DFT results

r²SCAN gives CaCu2In (space group P4/mmm) (remark: without LO-TO splitting) a highest Γ-point phonon frequency of 228 1/cm.
HSE06+BSE predicts that lutetium oxyselenide (space group P-3m1) has a n(589 nm) with excitonic effects of 2.416.
GGA-PBEsol gives Ba6HfO8 (space group Fm-3m) (at 4 GPa) a lowest optical-branch frequency at the BZ center (negative for an imaginary mode) of 22.27 1/cm, an average high-frequency dielectric constant of 4.025, a directionally averaged long-wavelength refractive index of 2.006 and a refractive index difference ne − no of 0.000.
GGA-PBEsol predicts that Au3Cu (space group Pm-3m) (-1% biaxial strain in the (110) plane) has a total energy per atom referenced to zero strain of 1.187 meV per atom and a mean in-plane stress σ∥ (positive = tensile) of -1.620 GPa.
HSE predicts that NiAu2CuSn2 (space group Immm) (+0.75% uniaxial strain along [001]) (remark: without LO-TO splitting) has a highest Γ-point phonon frequency of 186 1/cm.
r2SCAN+rVV10 gives SnMgSe2 (space group P63mc) (+0.8% uniaxial strain along [1-100]) a length of lattice vector a of 4.135 Å, a cell parameter along the c axis of 15.34 Å, a density of 4.429 g cm⁻³, a nearest-neighbor distance averaged over all atoms of 2.632 Å, a minimum distance from Mg to its nearest neighbors of 2.540 Å and a longest Mg bond length in the first coordination shell of 2.640 Å.
LDA gives ScGe2NbO8 (space group I-4) a calculated Eg^dir of 2.947 eV.
LDA predicts that NiAs-type titanium monoselenide (+2% biaxial strain in the (11-20) plane) has a mean atomic volume of 17 Å³ per atom. Experimentally, unstrained TiSe (P63/mmc) has a volume of 17.06 Å³/atom (diffraction).
MVS gives K2HfCl2I4 (space group C2/m) (remark: doubtful) a conduction-band effective mass of 1.27 m0.
GGA-PBEsol predicts that KBa2PO (space group P4/mmm) has a lowest optical-branch frequency at the BZ center (negative for an imaginary mode) of -49.19 1/cm.
GGA-PBEsol gives ordered Ag5Si0.5Ge0.5 (space group Imm2) a mean separation ⟨d⟩ between germanium and its 12 closest neighbors of 2.861 Å.
GGA-PBEsol gives SmGaSe2 (space group Pm) a heat of formation of -1.3 eV per atom.